First-principles data

VMoFe2 in P4/mmm, (110) surface, 5.8 Å film / r2SCAN (remark: doubtful) / surface energy: 2.3 J/m^2
MoPt2-type WPt2, In replacing Pt (In_Pt), 5.56% In / r2SCAN+SOC / N(E) within ~0.4 eV of E_F: 0.510 states/eV per atom
Ca3 La2 in R-3m / r2SCAN+SOC / calculated band gap E_g: 0.0 eV
Na2TlPS4 in I-42m, (100) surface, 3.5 Å film / HSE06 / surface energy: 0.3 J/m^2
delafossite AgAlO2 in R-3m, Ga replacing Al (Ga_Al), 1 in 7 / r2SCAN / substitutional energy: 3.1 eV
gamma-H4NBr / r2SCAN+D3(BJ) / harmonic mean of the directional hole effective masses: 2.599 m₀
(100)-oriented Hf1 Si2 Ta2 Zr1 surface in I4mm, 5.7 Å film / r2SCAN / surface energy: 2.6 J/m^2
Br12 La3 Pu1 in P-6 / r2SCAN (remark: doubtful: it includes the strain energy of another functional's geometry) / E_mix (ref. PuBr3 and LaBr3, both P63/m): 2.799 meV atom⁻¹
(110)-oriented Hf1 S1 surface in I41md, 11.9 Å film / r2SCAN / surface energy: 1.7 J/m^2
CuPt-ordered GaP0.5As0.5, neutral Li interstitial defect (Li_i), 28-atom cell / rSCAN / calculated widest band gap in the vicinity of the Fermi level: 1.511 eV / calculated E_LUMO − E_HOMO: 0.000 eV [measured: undoped GaP0.5As0.5 (alloy, F-43m): band gap 2.0 eV (300 K)]
NbRh2Al3 in P4/mmm, (110) surface, 4.2 Å film / HSE06 (remark: doubtful: the k-mesh, or the interpolation on it, may be too coarse) / E_vac − E_F: 4.4 eV
Ge1 Ni2 Sr1 in P63/mmc, neutral vacant Sr site (Va_Sr), 32-atom cell, from the pure elements / r2SCAN / E_f: 2.8 eV
Ag1 Al3 La12 in P4/mmm, neutral vacant La site (Va_La) (site 2 of 5), 32-atom cell, from the pure elements / PBEsol (remark: doubtful: the cell's symmetry or starting geometry may have kept it from a lower structure) / E_f: 1.4 eV
NaBTiO4 in I-4 / DD-r2SCANH / calculated widest band gap in the vicinity of the Fermi level: 7.841 eV / calculated E_LUMO − E_HOMO: 7.841 eV
Au1 Cu3 in I4/mmm, neutral vacant Cu site (Va_Cu) (site 1 of 2), 32-atom cell / r2SCAN / N(E) within ~0.4 eV of E_F: 0.294 states/eV per atom
(11-20)-oriented O6 Sb1 Te1 Tl1 surface in P312, 7.9 Å film / HISS / calculated min. direct gap: 3.976 eV